ordered In0.75Ga0.25Sb0.25P0.75 in #160 by LDA (remark: without LO-TO splitting) → ω_max(Γ) 315 cm^-1
ordered SrZr0.5Ti0.5O3 in #87 by PBEsol (remark: without LO-TO splitting) → ω_max(Γ) 807 cm^-1
MnPdNiIn in F-43m by PET-OMat-S (machine-learned potential) (remark: without LO-TO splitting) → ω_max(Γ) 190 cm^-1
trigonal LiNbO3, under biaxial strain of -3% in the (0001) plane by LDA (remark: without LO-TO splitting) → ω_max(Γ) 902 cm^-1 [observed: unstrained LiNbO3 (R-3): highest zone-centre phonon = 738 cm⁻¹ (powder, Raman scattering)]
Pb3HgSe4 in #160 by PET-OMAD-S (machine-learned potential) (remark: without LO-TO splitting) → ω_max(Γ) 175 cm^-1
Ni3Cu3Sn2 in #160 by PET-OMat-S (machine-learned potential) (remark: without LO-TO splitting) → ω_max(Γ) 211 cm^-1
NbMoO4 in #31 by PET-MAD-S 1.6 (machine-learned potential) (remark: without LO-TO splitting) → ω_max(Γ) 686 cm^-1
ordered Ge0.75Si0.25 in #187, under uniaxial strain of -1% in the [0001] direction by GFN1-xTB (tight binding) (remark: without LO-TO splitting) → ω_max(Γ) 379 cm^-1
α-PbO2 by PBEsol (remark: without LO-TO splitting) → ω_max(Γ) 598 cm^-1 [observed: PbO2 (P42/mnm): highest zone-centre phonon = 653 cm⁻¹ (Raman)]
RuWNiAl in #216 by PBEsol (remark: without LO-TO splitting) → ω_max(Γ) 355 cm^-1
ordered NaBr0.75Cl0.25 in #221 by PBE (remark: without LO-TO splitting) → ω_max(Γ) 150 cm^-1
PbHF in #216 by PET-OMat-S (machine-learned potential) (remark: without LO-TO splitting) → ω_max(Γ) 551 cm^-1
Ba2F2ClI in #99, under uniaxial strain of -1% in the [110] direction by PBEsol (remark: without LO-TO splitting) → ω_max(Γ) 276 cm^-1
ordered Zn0.5Hg0.5Se0.5Te0.5 in #156, using the CdHgSeTe cell parameters by PBE (remark: without LO-TO splitting) → ω_max(Γ) 160 cm^-1
hexagonal MoP, under biaxial strain of +2.4% in the (0001) plane by PBEsol (remark: without LO-TO splitting) → ω_max(Γ) 398 cm^-1 [observed: unstrained MoP (P-6m2): highest zone-centre phonon = 409 cm⁻¹ (single crystal, Raman at room temperature)]
Ga2AlPAs2 in P3m1 by r²SCAN+D3(BJ)-ATM (remark: without LO-TO splitting) → ω_max(Γ) 437 cm^-1